Computed values

CuIn5Te8 (P-4) was studied in r2SCAN+rVV10, where its magnetic moment per atom equals 0.00 Bohr magnetons per atom. AlZr₄N₃ (P6₃/mmc, #194) was studied in GGA-PBEsol, where its magnetic moment per atom equals 0.00 Bohr magnetons per atom. Within r²SCAN, Fe2Pt (I41/amd) is found to have a magnetic moment per atom of 2.12 Bohr magnetons per atom. Within r²SCAN, La₅As₄S (I4/m, #87) is found to have a magnetic moment per atom of 0.00 Bohr magnetons per atom. Within r²SCAN, K₂SnS₃ (P1̄, #2) is found to have a magnetic moment per atom of 0.00 Bohr magnetons per atom. olivine Fe₂SiS₄ was studied in r²SCAN, where its magnetic moment per atom equals 0.00 Bohr magnetons per atom. InMo₄O₆ (P4/mbm, #127) was studied in r²SCAN, where its magnetic moment per atom equals 0.00 Bohr magnetons per atom. ScNiSi (Pnma, #62) was studied in r²SCAN, where its magnetic moment per atom equals 0.00 Bohr magnetons per atom. Hf₂SiAs₃ (P4̄m2, #115) was studied in r²SCAN, where its magnetic moment per atom equals 0.00 Bohr magnetons per atom. Within r²SCAN, Fe₅Co₂ (R3̄m, #166) is found to have a magnetic moment per atom of 2.47 Bohr magnetons per atom. CdIn₂GeN₄ (I4̄2m, #121) was studied in HSE06+D3, where its magnetic moment per atom equals 0.00 Bohr magnetons per atom. pyrochlore Ca₂Ir₂O₇ was studied in r²SCAN, where its magnetic moment per atom equals 0.08 Bohr magnetons per atom. SrAg2SiS4 (I222) was studied in r²SCAN, where its magnetic moment per atom equals 0.00 Bohr magnetons per atom. Within r²SCAN, GdScGe (I4/mmm, #139) is found to have a magnetic moment per atom of 2.68 Bohr magnetons per atom. Experiment gives GdScGe (I4/mmm) a net moment of 2.37 μB/atom (from the magnetisation at 70 kOe). Within HSE, Ag2HgGeSe4 (I-42m) is found to have a magnetic moment per atom of 0.00 Bohr magnetons per atom. Within r²SCAN, Sr₂Au₃Sb (Fmmm, #69) is found to have a magnetic moment per atom of 0.00 Bohr magnetons per atom. NaWO3 (Pm-3m) was studied in r²SCAN, where its magnetic moment per atom equals 0.00 Bohr magnetons per atom. Within r²SCAN, Ni₅Al₆ (Immm, #71) is found to have a magnetic moment per atom of 0.00 Bohr magnetons per atom. Mg4In2N (I41/amd) was studied in r²SCAN, where its magnetic moment per atom equals 0.00 Bohr magnetons per atom. Ag₂AuF (R3m, #160) was studied in r²SCAN, where its magnetic moment per atom equals 0.00 Bohr magnetons per atom. Within r²SCAN, Li2CoIn8 (P4/mmm) is found to have a magnetic moment per atom of 0.00 Bohr magnetons per atom. Sr₃GeO₅ (I4cm, #108) was studied in HSE, where its magnetic moment per atom equals 0.00 Bohr magnetons per atom. Y₂Au (Pnma, #62) was studied in rev-vdW-DF2, where its magnetic moment per atom equals 0.00 Bohr magnetons per atom. Ag₂ICl₂ (Immm, #71) was studied in HSE06+D3, where its magnetic moment per atom equals 0.00 Bohr magnetons per atom. GaAl₂Te₃ (C2/m, #12) was studied in HSE, where its magnetic moment per atom equals 0.00 Bohr magnetons per atom. ZnGeAsP (Cc) was studied in r²SCAN, where its magnetic moment per atom equals 0.00 Bohr magnetons per atom. Within r2SCAN+rVV10, ordered MoTe₀.₅Se₁.₅ (Pbcm, #57) is found to have a magnetic moment per atom of 0.00 Bohr magnetons per atom. Within r2SCANh, AgCuHgGeTe₄ (I4̄, #82) is found to have a magnetic moment per atom of 0.00 Bohr magnetons per atom. Gd₂PtAl₆Si₄ (R3̄m, #166) was studied in r²SCAN (remark: the magnetic order is undecided), where its magnetic moment per atom equals 1.10 Bohr magnetons per atom. Within rev-vdW-DF2, NbW₅ (Cmmm, #65) is found to have a magnetic moment per atom of 0.00 Bohr magnetons per atom. Hg₂CdSe₃ (Imm2, #44) was studied in HSE, where its magnetic moment per atom equals 0.00 Bohr magnetons per atom. Within r2SCAN+rVV10, Ca₃SbP (Pm3̄m, #221) is found to have a magnetic moment per atom of 0.00 Bohr magnetons per atom.